## W2SSeTe2 [P3m1]
HSE06@PBE results
calculated largest energy gap near the Fermi level: 0.629 eV
calculated gap between the highest occupied and lowest unoccupied levels: 0.629 eV

## GeSiN2O [P21]
HSE06@PBE results
calculated largest energy gap near the Fermi level: 5.355 eV
calculated gap between the highest occupied and lowest unoccupied levels: 5.355 eV

## B3P2As [I-4m2], neutral boron-site vacancy (next to 4 P), 30-atom cell
r2SCAN results
remark: doubtful: the moment doesn't fit the electron count, so bands are partly filled on this k-mesh
calculated largest energy gap near the Fermi level: 0.675 eV
calculated gap between the highest occupied and lowest unoccupied levels: 0.000 eV

## Ga3Al2PAs4 [Cm], neutral phosphorus on the aluminum site (next to 1 As and 3 P), 30-atom cell
HSE06@PBE results
calculated largest energy gap near the Fermi level: 0.674 eV
calculated gap between the highest occupied and lowest unoccupied levels: 0.674 eV

## Ga2SeS, nanosheet
HSE06@PBE results
calculated largest energy gap near the Fermi level: 2.888 eV
calculated gap between the highest occupied and lowest unoccupied levels: 2.888 eV

## Ge3Si [C2/m], neutral Si-on-Ge antisite (site 2 of 2), under +0.8% of biaxial strain in the (100) plane ({111} on the underlying cubic axes), 32-atom cell
HSE06@PBE results
calculated largest energy gap near the Fermi level: 0.780 eV
calculated gap between the highest occupied and lowest unoccupied levels: 0.780 eV

## NbOCl3 [P-42_1m], nitrogen-on-oxygen substitution, 12.5% N
PBEsol results
calculated largest energy gap near the Fermi level: 1.575 eV
calculated gap between the highest occupied and lowest unoccupied levels: 0.130 eV

## zinc-blende AlP [F-43m], neutral Li interstitial, 32-atom cell
vdW-DF-cx results
calculated largest energy gap near the Fermi level: 1.444 eV
calculated gap between the highest occupied and lowest unoccupied levels: 0.000 eV
expt.: undoped AlP (F-43m): band gap 2.45 eV (300 K)

## SnSi3C4 [P3m1], neutral tin on the silicon site (site 1 of 3), 32-atom cell
HSE06@PBE results
calculated largest energy gap near the Fermi level: 1.916 eV
calculated gap between the highest occupied and lowest unoccupied levels: 1.916 eV

## ceria (CeO2) [Fm-3m], zirconium-on-cerium substitution, 1 in 8
PBEsol0 results
calculated largest energy gap near the Fermi level: 4.113 eV
calculated gap between the highest occupied and lowest unoccupied levels: 4.113 eV
expt.: undoped CeO2 (Fm-3m): band gap 3.19 eV

## In2Ga2AlP5 [Cm]
PBEsol results
calculated largest energy gap near the Fermi level: 0.869 eV
calculated gap between the highest occupied and lowest unoccupied levels: 0.869 eV

## InAlP2 [P-4m2], neutral indium on the aluminum site, 32-atom cell
LDA results
remark: doubtful
calculated largest energy gap near the Fermi level: 1.286 eV
expt.: In0.5Al0.5P (zincblende random alloy, F-43m): smallest direct gap 2.6 eV (film, low-temperature optical absorption)

## Ge9Si5 [Cm], As substituting for Si (site 2 of 5), 1 in 15
GFN1-xTB (tight binding) results
calculated largest energy gap near the Fermi level: 0.239 eV
calculated gap between the highest occupied and lowest unoccupied levels: 0.000 eV

## InGa2AlO6 [R3], neutral aluminum on the indium site, 40-atom cell
PBE0@PBE results
calculated largest energy gap near the Fermi level: 4.752 eV
calculated gap between the highest occupied and lowest unoccupied levels: 4.752 eV

## MgZnRh4O8 [F-43m], neutral oxygen-site vacancy (next to 3 Rh and 1 Zn), 28-atom cell
HSE06@PBE results
calculated largest energy gap near the Fermi level: 2.305 eV
calculated gap between the highest occupied and lowest unoccupied levels: 2.305 eV

## Ga3P2As [Cm]
r²SCAN+D3(BJ)-ATM results
calculated largest energy gap near the Fermi level: 1.729 eV
calculated gap between the highest occupied and lowest unoccupied levels: 1.729 eV

## InGaSe2 [P-6m2]
HSE06 results
calculated largest energy gap near the Fermi level: 1.218 eV
calculated gap between the highest occupied and lowest unoccupied levels: 1.218 eV

## SnSi7C8 [Cm], nitrogen-on-carbon substitution (site 8 of 8), 6.25% N
PBEsol results
calculated largest energy gap near the Fermi level: 0.885 eV
calculated gap between the highest occupied and lowest unoccupied levels: 0.000 eV

## 4H-SiC [P6_3mc], phosphorus-on-carbon substitution (site 1 of 2), 1 in 16
SCAN results
calculated largest energy gap near the Fermi level: 1.252 eV
calculated gap between the highest occupied and lowest unoccupied levels: 0.000 eV
expt.: undoped SiC (4H, P63mc): band gap 3.1 eV (298 K)

## Li2ZnGeO4 [Pc]
HSE06@PBE results
calculated largest energy gap near the Fermi level: 5.052 eV
calculated gap between the highest occupied and lowest unoccupied levels: 5.052 eV

## AlAs [Pa-3], neutral aluminum self-interstitial, 32-atom cell
r2SCAN results
calculated largest energy gap near the Fermi level: 0.224 eV
calculated gap between the highest occupied and lowest unoccupied levels: 0.000 eV
expt.: undoped AlAs (zinc blende, F-43m): band gap 2.2 eV (300 K)

## SiO2 [P6_322], nitrogen-on-oxygen substitution (site 2 of 2), 1 in 24
PBE results
calculated largest energy gap near the Fermi level: 4.350 eV
calculated gap between the highest occupied and lowest unoccupied levels: 0.000 eV
expt.: undoped SiO2 (phase not stated): band gap 9.0 eV (300 K)

## In3AlO6 [R3]
PBE results
calculated largest energy gap near the Fermi level: 1.634 eV
calculated gap between the highest occupied and lowest unoccupied levels: 1.634 eV

## ScTaO4 [Cmmm], phosphorus-on-oxygen substitution (next to 1 Sc and 2 Ta), under -3% of biaxial strain in the (100) plane ({110} on the underlying tetragonal axes), 1 in 16
PBEsol results
calculated largest energy gap near the Fermi level: 0.891 eV
calculated gap between the highest occupied and lowest unoccupied levels: 0.327 eV